Simulation summary

With HSE06, we obtain for CuBiO2 (space group P6_3/mmc) (using the YCuO2 cell parameters) a computed lowest direct band-gap energy E_dir of 2.721 eV.

Calculations on Sc2H2IBr3 (space group P3m1) with HSE06+D3(BJ) yield a computed lowest direct band-gap energy E_dir of 3.150 eV.

Calculations on Li3Na3TePo2 (space group Imm2) (+0.75% strain applied along the [001] axis) with PBEsol+SOC yield a computed lowest direct band-gap energy E_dir of 1.128 eV.

With MN12-SX, we obtain for Al2GaN3 (space group Immm) (-0.8% strain applied along the [010] axis) a computed lowest direct band-gap energy E_dir of 4.628 eV. Experimentally, Al2GaN3 (alloy, P63mc) has a band gap of 4.87 eV (film, optical transmittance and reflectance).

Calculations on zinc blende cadmium monosulfide with r²SCAN50 yield a computed lowest direct band-gap energy E_dir of 4.590 eV. In experiments on CdS (F-43m), the band gap is 2.42 eV (sphalerite, 298 K).

With BEEF-vdW, we obtain for ZrNaCsF6 (space group P312) a computed lowest direct band-gap energy E_dir of 6.689 eV.

With r2SCAN, we obtain for 10H-SiC (space group P3m1) (-0.5% biaxial strain in the (10-10) plane) a computed lowest direct band-gap energy E_dir of 3.521 eV. In the lab, unstrained SiC (cubic, F-43m) shows a smallest direct gap of 6.0 eV (300 K).

Calculations on post-perovskite calcium metastannate (-1% strain applied along the [100] axis) with HSE06 yield a computed lowest direct band-gap energy E_dir of 4.435 eV.

With DD-RSH-CAM, we obtain for ordered In0.5Ga0.25Al0.25As0.75P0.25 (space group Cm) ((001)-plane biaxial strain: +2%) a computed lowest direct band-gap energy E_dir of 1.127 eV.

Calculations on ordered K0.5Na0.5PbBr3 (space group R3) (+2.4% strain applied along the [1-100] axis) with LC-ωPBE yield a computed lowest direct band-gap energy E_dir of 7.996 eV.

Calculations on TlCs4Cl5 (space group I4) (+2.4% strain applied along the [100] axis) with HSE06 yield a computed lowest direct band-gap energy E_dir of 5.275 eV.

With SCAN+rVV10, we obtain for Si2CGe (space group P-4m2) (-0.5% strain applied along the [100] axis) (remark: doubtful: the gap is so narrow that the bands may be crossed or inverted) a computed lowest direct band-gap energy E_dir of 0.018 eV.

With HSE06, we obtain for Ca2AgInS4 (space group Cm) a computed lowest direct band-gap energy E_dir of 1.747 eV.

With HSE06, we obtain for pyrite platinum dinitride ((001)-plane biaxial strain: +2.4%) a computed lowest direct band-gap energy E_dir of 1.954 eV.

Calculations on Zn8SeTe7 (space group P3m1) with HSE06 yield a computed lowest direct band-gap energy E_dir of 1.630 eV.

With GW (G0W0@HSE06), we obtain for delafossite silver gallate (space group R-3m) (+2% strain applied along the [11-20] axis) a computed lowest direct band-gap energy E_dir of 3.803 eV. Experimentally, unstrained AgGaO2 (Pna21) has a band gap of 2.19 eV (powder).